DFT results

Nb3ZrSi4 (No. 25) was studied in DFT (LDA), where its volume equals 16 Å3/atom.
Within GLLB-SC, In3P2As (No. 44) (+4.5% [100] uniaxial strain) is found to have a computed electronic band gap of 0.4 eV.
Ruddlesden-Popper TiSr2O4 (No. 139) (at p = 15 GPa) was studied in rigid-ion Morse (force field) (remark: without LO-TO splitting), where its highest Γ-point phonon frequency equals 819 cm^-1. Experimentally, TiSr2O4 (I4/mmm) at ambient pressure has a highest zone-centre phonon of 578 cm⁻¹ (powder, Raman).
ordered Mo0.4W0.6 (No. 12) was studied in DFT-PBEsol, where its density equals 15.85 g/cm^3, its mean distance to the closest neighbouring atom equals 2.719 Å, its lattice parameter a equals 12.96 Å, its b-axis lattice constant equals 4.458 Å, its lattice parameter c equals 2.722 Å and its lattice angle β of the conventional cell equals 98.03 deg.
Zr2PbSi (Pmn21) was studied in DFT-PBE, where its lattice parameter a equals 3.963 Å, its b-axis lattice constant equals 7.571 Å, its lattice parameter c equals 5.746 Å, its density equals 8.048 g/cm^3 and its mean distance to the closest neighbouring atom equals 2.762 Å.
Al3VAg4O8 (No. 166) was studied in PBE+U, where its lattice parameter a equals 5.890 Å and its lattice parameter c equals 17.83 Å.
Sn2Cu3Ni2Co (No. 6) was studied in MACE-MPA-0 (machine-learned potential) (remark: without LO-TO splitting), where its highest Γ-point phonon frequency equals 217 cm^-1.
Within DFT-PBE, Ga2InScO6 (No. 146) (remark: doubtful: it includes the strain energy of another functional's geometry) is found to have a ΔEf of -2.1 eV per atom.
Within optB88-vdW, WSSe (No. 160) is found to have a volume of 20 Å3/atom.
MoNbTaP3 (No. 38) (+1% [100] uniaxial strain) was studied in PET-MAD-S 1.6 (machine-learned potential), where its strain energy per atom equals 1.418 meV/atom and its stress along the uniaxial loading direction (positive for tension) equals 2.992 GPa.
SbTaC2 (P63mc) was studied in DFT-PBE, where its mean distance to the closest neighbouring atom equals 2.109 Å, its lattice parameter a equals 3.399 Å and its mean Ta-site bond distance (CN = 4) equals 2.060 Å.
Within DFT (LDA), Al5V (No. 167) ((0001)-plane biaxial strain: +2%) is found to have an electronic DOS in a window of about ±0.4 eV centered on the Fermi energy of 0.378 states/eV per atom.
Within GW (G0W0 from PBEsol), ordered Sc0.5In0.5N (No. 123) (-1% [100] uniaxial strain) is found to have a computed electronic band gap of 1.1 eV.
A two-dimensional crystal of GaTe was studied in DFT-PBEsol (remark: doubtful), where its electron affinity (EA) equals 3.8 eV.
Within DFT-PBEsol, FeMnO3 (No. 161) (at p = 6 GPa) is found to have a volume of 8 Å3/atom.
Within DFT-PBEsol, Mo6NdS8 (No. 148) is found to have a net spin moment of 0.2 μB per atom.
Within PBE+D3(BJ), GeSSe (No. 164) is found to have a volume of 21 Å3/atom.
DyNbS4 (I-4m2) (at 1 GPa) was studied in MACE-MPA-0 (machine-learned potential), where its volume equals 25 Å3/atom.
Within DFT-PBEsol, BiNiSc (No. 216) (with the lattice vectors of ScNiSb) is found to have a net spin moment of 0.0 μB per atom.
Within DFT-r2SCAN, MgZn3S4 (Pm) is found to have a volume of 20 Å3/atom.
Within SevenNet-0+D3(BJ) (machine-learned potential), HfGeO4 (Pc) is found to have a volume of 11 Å3/atom. As measured, HfGeO4 (I41/a) has a volume of 10.34 Å³/atom (diffraction).
MgCu3O4 (P3m1) was studied in WC (remark: doubtful: it includes the strain energy of another functional's geometry), where its ΔEf equals -1.0 eV per atom.
Within RPBE, NbHfO4 (No. 7) (remark: doubtful: the average over energy may be far from the value at the Fermi level itself, and can even change the other way) is found to have an electronic DOS in a window of about ±0.4 eV centered on the Fermi energy of 0.406 states/eV per atom.
Within DFT-PBE, MoHf2C3 (P63mc) (+1.5% uniaxial strain along [11-20]) is found to have an electronic DOS in a window of about ±0.4 eV centered on the Fermi energy of 0.653 states/eV per atom.
Within DFT-PBEsol, Ta2Mo (No. 164) (with the lattice vectors of NbTa2) (remark: without LO-TO splitting) is found to have a highest Γ-point phonon frequency of 183 cm^-1.
Within DFT (LDA), GeSn2N4 (I-42d) is found to have a volume of 13 Å3/atom.
Within DFT-r2SCAN, Ta2AlScO8 (No. 3) is found to have a volume of 11 Å3/atom.
Within EAM (force field), CuCoFe2 (No. 10) ((001)-plane biaxial strain: +2.4%) is found to have a strain energy per atom of 10.53 meV/atom and a half-trace of the in-plane stress tensor (compression negative) of 5.608 GPa.
Zn3InAlO6 (R3m) was studied in PET-OMat-S (machine-learned potential), where its volume equals 12 Å3/atom.
Cu4In (P-6m2) was studied in DFT-PBEsol, where its density equals 8.919 g/cm^3, its mean distance to the closest neighbouring atom equals 2.576 Å, its lattice parameter a equals 2.783 Å, its lattice parameter c equals 20.48 Å and its mean Cu-site bond distance (CN = 12) equals 2.673 Å.
In3Sc4N7 (No. 166) (ordered, space group R-3m, 43% unlike pairs) was studied in DFT-PBE, where its ΔEf equals -0.9 eV per atom.
Within vdW-DF2, MoPtSe4 (No. 10) is found to have a volume of 25 Å3/atom.